- LaMg2NiIn2 (Cmcm): DFT (r2SCAN) V/N 22.6 Å3/atom
- Na2LiF3 (C2/m): DFT-PBEsol calculated minimum direct band gap 6.72 eV
- GaSbO4 (Cmmm): hybrid DFT (HSE06) calculated electronic band gap 3.12 eV
- La3Zn (Pm-3m): DFT (r2SCAN) V/N 30.3 Å3/atom
- Rh3InSnSe2 (R-3m): DFT (r2SCAN) V/N 18.8 Å3/atom
- alpha-MgH2 (P42/mnm): hybrid DFT (HSE06) (remark: without LO-TO splitting) highest optical phonon frequency at Γ 1516 cm-1
- NaZn2Sn2 (I-42d): a learned potential, on a structure that the potential relaxed and DFT didn't volume of the MLFF-optimized structure without DFT optimization 25.18 Å3/atom, E_f (MLIP energy and geometry, not DFT-relaxed) 0.174 eV atom⁻¹, ΔE_MLIP vs. competing phases (MLIP-relaxed, not DFT-relaxed) 297 meV per atom
- Sr3CdZn5O9 (Cc): DFT (r2SCAN) crystal density 5.34 g/cm³, E_hull (compound itself excluded from the hull) 38 meV per atom, cohesive energy of the solid 4.20 eV atom⁻¹
- LiZnBO3 (P-1): r2SCAN+rVV10 ΔHf -2.28 eV atom⁻¹
- CuTlIn3 (P4/nmm): DFT (r2SCAN) crystal density 8.40 g/cm³, E_hull (compound itself excluded from the hull) 35 meV per atom, cohesive energy of the solid 2.65 eV atom⁻¹, N(EF) 0.33 per eV per atom
- Ba2Ca2Hg (Immm): the learned potential PET-MAD, at its own relaxed structure and not DFT's MLIP-relaxed volume 44.76 Å3/atom, E_f (MLIP energies, MLIP-relaxed geometries) -0.207 eV atom⁻¹, machine-learned force field energy above the hull of competing phases at MLFF-optimised geometries 56 meV per atom
- MgRh2Al (Fm-3m): DFT-PBEsol calculated electronic band gap 0.00 eV
- LiBeSi (P4/nmm): DFT-PBE V/N 13.5 Å3/atom
- MgIn2Se4 (R-3m): r2SCAN with independent particles and rev-vdW-DF2's gap independent-particle electronic dielectric constant 7.99, difference in optical absorption threshold between polarizations 0.45 eV
- NaBiS2 (Cccm): r2SCAN+rVV10 V/N 23.2 Å3/atom
- KBrF4 (I4/mcm): hybrid DFT (HSE06) ΔHf -1.64 eV atom⁻¹; vs experimental value: formation enthalpy = -967.4 kJ/mol (quoted from Shagalov's 2010 dissertation)